First-principles data

Within r2SCAN meta-GGA, a (110) film of Sr2Au2Bi (thickness ≈ 14 Å, indices referred to the ordered cell, La substituted for the outermost Sr) is found to have a calculated band gap of 0.00 eV.
The (110) surface of WPt2Cu (space group P4/mmm) (5.9 Å film) was studied in DFT-LDA, where its calculated band gap equals 0.00 eV.
Mg5SSe4 (space group Immm) was studied in sX-LDA, where its calculated band gap equals 2.12 eV.
Experimentally, NbC0.5 (alloy, orthorhombic) has a band gap of 0 eV (a metal, no gap). Within HSE06 hybrid DFT, beta-Nb2C is found to have a calculated band gap of 0.00 eV.
orthorhombic Al5P2AsSb2 (space group Imm2) was studied in HISS+SOC, where its calculated band gap equals 1.56 eV.
Within HSE06 hybrid DFT, tetragonal Y3CBi (space group P4/mbm) is found to have a calculated band gap of 0.00 eV.
Within r2SCAN+SOC, Y2ScIrGa3SnGe (space group Pm) is found to have a calculated band gap of 0.00 eV.
Within r2SCAN+D4, the (10-11) surface of Sr4In2Ga (space group R-3m) (14.3 Å film) is found to have a calculated band gap of 0.00 eV.
Within HISS, PtNi2Cu3 (space group P-6m2) is found to have a calculated band gap of 0.00 eV.
Sn3Te (space group P4/mmm) was studied in HSE06 hybrid DFT, where its calculated band gap equals 0.00 eV.
In experiments on bulk BaSi2 (phase not stated), the band gap is 1.3 eV (indirect, approximate). Within HSE06 hybrid DFT, the monoclinic BaSi2(010) surface (space group C2/m) (10.4 Å thick film) is found to have a calculated band gap of 0.00 eV.
the tetragonal LaNiCuSi2(100) surface (space group I-4m2) (8.2 Å thick film) was studied in HSE06 hybrid DFT, where its calculated band gap equals 0.00 eV.
PbTi3O7 (space group P21/m) was studied in r2SCAN meta-GGA, where its calculated band gap equals 2.34 eV.
Within HISS, monoclinic Ga6P5Sb (space group Cm) is found to have a calculated band gap of 1.43 eV.
When bulk HoVO4 (I41/amd) is measured, the band gap is 3.79 eV (optical absorption). the scheelite-type HoVO4(001) surface (5.5 Å thick film) was studied in HSE06 hybrid DFT, where its calculated band gap equals 4.74 eV.
Within HSE06 hybrid DFT, cubic TiWMoAl (space group F-43m) is found to have a calculated band gap of 0.00 eV.
Within DFT-LDA, tetragonal RuNi4 (space group I4/m) is found to have a calculated band gap of 0.00 eV.
the hexagonal CmCl3(0001) surface (space group P63/m) (6.2 Å thick film) was studied in DFT (PBEsol), where its calculated band gap equals 2.01 eV.
In the lab, Al2O3 (phase not stated) shows a band gap of 8.7 eV (approximate value). Al2O3 (space group P21/c) was studied in r2SCAN+D3(BJ)-ATM, where its calculated band gap equals 5.23 eV.
Within DFT (PBEsol), the (001) surface of Sc2ZnN (space group Cmcm) (4.4 Å film) is found to have a calculated band gap of 0.00 eV.
The (010) surface of In4GaP4As (space group Imm2) (6.2 Å film) was studied in HSE06 hybrid DFT, where its calculated band gap equals 0.85 eV.
the trigonal CsNa2Bi(0001) surface (space group P-3m1) (11.4 Å thick film) was studied in HSE06 hybrid DFT, where its calculated band gap equals 0.33 eV.
Within HSE06 hybrid DFT, a (100) film of Ta3W2Mo (thickness ≈ 8 Å, indices referred to the ordered cell, Ru substituted for the outermost W) is found to have a calculated band gap of 0.00 eV.
Within optB86b-vdW, BaPt (space group P63/mmc) is found to have a calculated band gap of 0.00 eV.
Within HSE06 hybrid DFT, tetragonal NiAl2 (space group I4/mmm) is found to have a calculated band gap of 0.00 eV.
Within v2-sregTM, the tetragonal BaPbCl4(101) surface (space group P4/mmm) (4.1 Å thick film) is found to have a calculated band gap of 3.32 eV.
monoclinic Na6CdGe2 (space group C2/m) was studied in MGGAC, where its calculated band gap equals 0.25 eV.
Within HISS, the tetragonal Mg2PdSn2(001) surface (space group I41/amd) (14.7 Å thick film) is found to have a calculated band gap of 0.00 eV.
the rhombohedral Mg2Zn3S4Te(11-20) surface (space group R3m) (3.9 Å thick film) was studied in DFT (PBEsol), where its calculated band gap equals 2.60 eV.
Experiment gives Cu4Al3 (monoclinic) a band gap of 0 eV (metallic, no gap). Cu4Al3 (space group R3) was studied in HSE06 hybrid DFT, where its calculated band gap equals 0.00 eV.
Within HSE06 hybrid DFT, the tetragonal SrTaIr(100) surface (space group P4/nmm) (11.3 Å thick film) is found to have a calculated band gap of 0.00 eV.
A (101) film of Nb4CrSi3 (approximately 9 Å thick, with Ta on the outermost Nb sites) was studied in HISS, where its calculated band gap equals 0.00 eV.